| compound | symmetry | case | lab value | functional | result |
|---|---|---|---|---|---|
| MoS2 (molybdenum(IV) sulfide) | - | two-dimensional crystal, fixed MoSe2 cell | - | HSE06 hybrid DFT | CBM depth below vacuum 4.73 eV |
| GaAs (gallium(III) arsenide) | - | - | shear modulus 48.7 GPa, Young's modulus 117 GPa, C11 118 GPa (293 K), C12 53.76 GPa (300 K), C44 59.5 GPa (298 K), Poisson's ratio 0.24 | PET-MAD-S 1.6 (machine-learned potential) | shear modulus (VRH average) 40.76 GPa; E_VRH 100.5 GPa; C11 100.5 GPa; C12 43.85 GPa; C44 52.00 GPa; Hill-averaged Poisson ratio 0.233 |
| W3Ta2C2N3 | P3m1 | - | - | r2SCAN meta-GGA | electronic DOS in a window of about ±0.2 eV centered on the Fermi energy 0.164 states/eV per atom |
| WPBr | P-6m2 | - | - | DFT-LDA | electronic DOS in a window of about ±0.2 eV centered on the Fermi energy 0.801 states/eV per atom |
| AgInNF | P3m1 | - | - | PBE+D3(BJ) | calculated band gap 0.00 eV |
| tantalum sulfide (Ta3S4) | C2/m | uniaxially strained by -1% along [100] | - | r2SCAN meta-GGA | electronic DOS in a window of about ±0.2 eV centered on the Fermi energy 0.409 states/eV per atom |
| lanthanum chromium germanide (LaCrGe3) | P6_3/mmc | (0001)-plane biaxial strain: -3% | unstrained LaCrGe3 (hexagonal, P63/mmc): saturation moment per atom 0.25 μB | DFT (PBEsol) | total magnetic moment per atom 0.24 μB per atom |
| stannite-type SnHgCu2Se4 | - | +2.25% shear, axes [001] and [110] | unstrained SnHgCu2Se4 (tetragonal, I-42m): band gap 0.17 eV | DFT (PBE) | calculated band gap 0.00 eV |
| K3NbO8 | I-42m | - | - | DFT-LDA | calculated direct gap E_g,dir 2.842 eV |
| bixbyite indium sesquioxide | - | biaxially strained by -3% in the (001) plane, cell otherwise fixed | - | r2SCAN meta-GGA | mean NN distance 2.100 Å; d_min(In–first shell) 2.093 Å; longest In–neighbour distance in the first coordination sphere 2.209 Å |
| intermetallic FeCoPdNi | Pmmm | - | - | DFT (PBE) | electronic DOS in a window of about ±0.2 eV centered on the Fermi energy 0.701 states/eV per atom; mean carrier speed at the Fermi energy 3.676 10⁵ m/s; spin polarization near E_F -56.16 %; largest local magnetic moment (spin contribution) 2.850 μB |
| zinc-blende tantalum monocarbide | - | - | TaC (Fm-3m): volume 11.04 Å³/atom (diffraction) | MACE-MPA-0 (machine-learned potential) | average volume per atom 13.8 Å3/atom |